[r2SCAN] SeSBr2 (space group Cc): ε∞ (r2SCAN) = 5.07
[r2SCAN] AuNaF₄ (space group I4/mcm): ε∞ (r2SCAN) = 2.48
[r2SCAN] TeO₂ (space group Fdd2): ε∞ (r2SCAN) = 4.53; vs observed: TeO2 (alpha, tetragonal paratellurite, P41212): electronic permittivity 5.38 (single crystal, along c, 300 K, FT-IR reflectance)
[r2SCAN] PdTl₂Br₆ (space group R3̄): ε∞ (r2SCAN) = 6.48
[r2SCAN] defect chalcopyrite ZnGa2Te4 (space group I-4): ε∞ (r2SCAN) = 9.09
[r2SCAN] scheelite-type WPbO₄ (space group I4₁/a): ε∞ (r2SCAN) = 4.57; vs observed: electronic permittivity 4.3 (single crystal, in the basal plane, 293 K, infrared reflectivity oscillator fit)
[r2SCAN] Na₂KBP₂ (space group C2/m): ε∞ (r2SCAN) = 3.97
[r2SCAN] RbS₃ (space group C2): ε∞ (r2SCAN) = 3.83
[r2SCAN] AgNa₅Sb₂S₆ (space group Pm): ε∞ (r2SCAN) = 4.51
[r2SCAN] TlKO (space group C2/m): ε∞ (r2SCAN) = 4.70
[r2SCAN] LaKSiS₄ (space group P2₁): ε∞ (r2SCAN) = 4.26
[r2SCAN] MgGeO₃ (space group Pna2₁): ε∞ (r2SCAN) = 3.73